First-principles data

* zinc-blende CdSe (F-43m): AM05 volume 28 Å³ per atom [expt.: CdSe (P63mc): volume = 28.05 Å³/atom (diffraction)]
* Cr3B4 (No. 71): DFT-r2SCAN unit-cell parameter a 2.913 angstrom, length of lattice vector b 3.066 angstrom, c 12.849 angstrom [expt.: a = 2.949, b = 2.992 Å (powder, X-ray diffraction, on the paper's own axes)]
* AgSbO3 (No. 227): MS2 heat of formation -1.0 eV atom⁻¹
* face-centered cubic Ag: LAK unit-cell parameter a 4.261 angstrom [expt.: a = 4.08 Å]